DFT results

Calculations on Nb5Sn2Te2 (#12) with r2SCAN+rVV10 yield a density of 8.32 g/cm³, an energy above competing phases of 64 meV/atom, a cohesive energy of 5.34 eV/atom and a states at Fermi level of 0.47 per eV per atom.
Calculations on CaMg2Sb2 (P-3m1) (temperature: 300, grain: 50) with Boltzmann equation in r2SCAN yield a mean lattice thermal conductivity at 300 K by the Boltzmann equation in r2SCAN of 5.40 W/(m K), a lattice thermal conductivity in its worst direction at 300 K by the Boltzmann equation in r2SCAN of 4.93 W/(m K), a ratio of the best direction's lattice thermal conductivity to the worst's at 300 K by the Boltzmann equation in r2SCAN of 1.14, a mean width of the phonons, as a share of their frequency, at 300 K by the Boltzmann equation in r2SCAN of 1.35 %, a share of the lattice thermal conductivity that is tunnelling between modes at 300 K by the Boltzmann equation in r2SCAN of 1.18 % and a mean lattice thermal conductivity in r2SCAN at 300 K in grains of 50 nm of 2.7 W/(m K). Experiment gives CaMg2Sb2 (P-3m1) a thermal conductivity of 4.55 W/(m K) (polycrystal, 295 K, laser flash).
With r2SCAN+rVV10, we obtain for the AgGe2SbTe4 (01-18) surface (#160) (remark: may be polar) a surface energy of 0.48 J/m².
Calculations on the MgZnSiO4 (101) surface (#62) with r²SCAN yield a surface energy of 1.37 J/m².
Calculations on MgCdSn2P4 (#82) with r²SCAN yield a bulk modulus of 64 GPa.
With r²SCAN, we obtain for GaAl5Te9 (#8) (gap: HSE06, wavelength: 589, thickness: 500) a calculated Kane energy of the transition across the least direct gap of 0.06 eV.
Calculations on VO(AsO4) (#85) with r2SCAN+U yield a shear modulus of 38 GPa and a Young's modulus of 87 GPa.
With G0W0@r2SCAN, we obtain for TaNb2B2 (#127) (start: r²SCAN) a lifetime of electrons at 2 eV by G0W0 of 16.7 fs, an inelastic mean free path of electrons at 2 eV by G0W0 of 9.0 nm, a lifetime of holes at 2 eV by G0W0 of 9.5 fs, an inelastic mean free path of holes at 2 eV by G0W0 of 2.5 nm and an inelastic mean free path of electrons at 5 eV by G0W0 of 0.9 nm.